First-principles data

| compound | space group | case | functional | result | measured |
|---|---|---|---|---|---|
| dicalcium silicate | Pna2₁ | non-spin-polarized | r2SCAN | cell volume per atom 12.9 A^3/atom | Ca2SiO4 (P21/c): volume = 12.32 Å³/atom (diffraction) |
| In4Sn | R-3m | - | r2SCAN+rVV10 | mean absorption cross section per unit volume of a small sphere in water at wavelengths from 700 to 1350 nm 0.8 μm² per μm³; mean absorption cross section per unit volume of a small sphere in water at wavelengths from 400 to 700 nm 3.0 μm² per μm³ | - |
| K3CdAsTe | Pmc21 | - | HSE06 with spin-orbit coupling | E_g (HSE06+SOC) 1.13 eV; HSE06 spin splitting at the valence band maximum 0.000 meV; Rashba parameter at the valence band maximum (HSE06) 0.04 eV Å; spin splitting at the bottom of the conduction band with the HSE06 hybrid functional 0.000 meV; HSE06 Rashba coefficient α_R at the CBM 0.09 eV Å; fraction of the CBM spin texture along a single axis (HSE06) 98 % | - |
| AuRhO2 | P63/mmc | temperature: 300 | r2SCAN | four-phonon scattering fraction for heat-carrying modes at room temperature from the Boltzmann transport equation with r2SCAN 11 %; Λ_50 at room temperature (phonon BTE, r2SCAN) 133.7 nm | - |
| rucklidgeite (PbBi₂Te₄) | R3̄m | - | r2SCAN+rVV10 | wavenumber of the softest optical phonon 29 1/cm; highest optical phonon frequency for q → 0 including the nonanalytic term 143 1/cm | - |
| Al2 O6 Te1 | P3̄1m | - | a calculation of effective masses (r2SCAN on HSE06's structure, without spin-orbit coupling) | hole effective mass in the lightest direction 0.65 mₑ; effective hole mass m_h* along the direction of largest mass 8.86 mₑ; separation ΔE between the top valence band and the next lower band at the hole band edge 0.60 eV; minimum same-k energy spacing from the lowest conduction band to the next near the conduction band minimum in r²SCAN 5.00 eV; minimum energy spacing between the highest and second-highest valence bands near the band edge 0.34 eV | - |
| La4PoO4Se | P4/mmm | - | HSE06 | calculated E_g^dir 2.44 eV | - |
| thallium antimony telluride | R3̄m | - | r2SCAN | magnetic moment per atom 0.00 Bohr magnetons per atom | - |
| SrCo2GeSi | I4mm | - | PBEsol | cell volume per atom 16.4 A^3/atom | - |
| orthorhombic scandium molybdate | - | - | r2SCAN | high-frequency relative permittivity 3.18; wavenumber of the softest optical phonon 27 1/cm; highest optical phonon frequency for q → 0 including the nonanalytic term 1007 1/cm; maximum principal value of the scandium Born effective charge tensor 5.83 e; greatest of the three principal refractive indices 1.80 | - |
| Cl6 Cs1 Hg2 Sc1 | I4̄m2 | - | r2SCAN+rVV10 | density ρ 3.60 g/cm³; cohesive energy of the solid 3.03 eV/atom | - |
| In1 Li1 Pd1 Ti1 | F4̄3m | - | r2SCAN | density ρ 7.23 g/cm³; decomposition energy (negative if stable) -22 meV per atom; cohesive energy of the solid 3.71 eV/atom | - |
| Cl1 Cs1 F2 | P6₃/mmc | - | HSE06 | calculated E_gap 5.59 eV | - |
| Ce1 Na2 Se3 | Cmmm | - | HSE06 | calculated E_g^dir 1.68 eV | - |
| Os1 W1 | Pnma | - | r2SCAN | density ρ 20.61 g/cm³; decomposition energy (negative if stable) 141 meV per atom; cohesive energy of the solid 7.93 eV/atom; N(E_F) 0.73 per eV per atom | - |
| oxygen difluoride | Pnma | - | rev-vdW-DF2 | calculated E_gap 2.53 eV | - |
| Ca1 Ga1 N3 Si1 | Cc | - | HSE06 | calculated E_gap 4.81 eV | - |
| Li2 Sb2 Sn1 | I4̄2d | - | r2SCAN | magnetic moment per atom 0.00 Bohr magnetons per atom | - |
| Rb2 S4 Zr1 | Pbca | - | r2SCAN+rVV10 | magnetic moment per atom 0.00 Bohr magnetons per atom | - |
| Lu4 N3 | Pm3̄m | - | r2SCAN, from the optical spectrum | Drude plasma frequency 3.32 eV | - |
| O3 Ra1 Zr1 | Pm3̄m | - | r2SCAN | density ρ 7.93 g/cm³; decomposition energy (negative if stable) -53 meV per atom; cohesive energy of the solid 6.65 eV/atom | - |
| Ni1 Si1 Y1 | I4₁md | - | PBEsol | magnetic moment per atom 0.00 Bohr magnetons per atom | - |
| O3 Rh1 Y1 | Pnma | - | r2SCAN | cell volume per atom 11.4 A^3/atom | - |
| 3R-tantalum disulfide | - | - | rev-vdW-DF2 | density ρ 7.02 g/cm³; N(E_F) 0.79 per eV per atom | TaS2 (β, hexagonal): density = 7.05 g/cm³ |